DFT results

Formula, Symmetry, System, Method, Remark, Result, expt.
1:2 ordered perovskite Ta2MgBa3O9, -, structure relaxed at the r²SCAN level, "G0W0@r2SCAN, plus r2SCAN's shift by spin-orbit coupling", -, calculated min. direct gap 5.54 eV, -
delta-SnAu, No. 194, -, LAK, -, volume per atom 25.2 A^3/atom, volume 22.35 Å³/atom (diffraction)
triclinic NbBr5, No. 2, r2SCAN+rVV10 optimized structure, DD-r2SCANH with spin-orbit coupling, -, calculated min. direct gap 2.97 eV, -
inverse spinel Fe2MgO4, No. 74, at the r2SCAN+U geometry, HISS, -, calculated band-gap energy 3.72 eV, -
orthorhombic Sb2S3, -, r2SCAN+rVV10 optimized structure, evGW0, -, calculated band-gap energy 1.97 eV, band gap 1.7 eV (antimonite)
alpha-TeO2, P41212, -, vdW-DF3-opt2, -, cell parameter a 4.833 angstrom; length of lattice vector c 7.507 angstrom, "a = 4.81, c = 7.613 Å (paratellurite, tetragonal)"
rutile-type MgH2, -, -, BEEF-vdW, -, cell parameter a 4.546 angstrom; length of lattice vector c 3.020 angstrom, "a = 4.503, c = 3.012 Å (α, rutile type)"
Cr2GaC, P63/mmc, -, AM05, -, m_spin(Cr) 0.00 Bohr magnetons, -
body-centered tetragonal NbO2, No. 88, -, BEEF-vdW, -, volume per atom 12.1 A^3/atom, volume 11.71 Å³/atom (diffraction)
WOF4, P-1, -, PBE0, it relaxed far from the starting structure, calculated band-gap energy 7.36 eV, -
L12 Al3Sc, -, -, BLYP, -, c33 158 GPa; c44 50.9 GPa; c66 50.9 GPa, -
millerite (NiS), No. 160, -, DFT (r2SCAN), -, cell parameter a 9.562 angstrom; length of lattice vector c 3.153 angstrom, "a = 9.62, c = 3.16 Å (millerite)"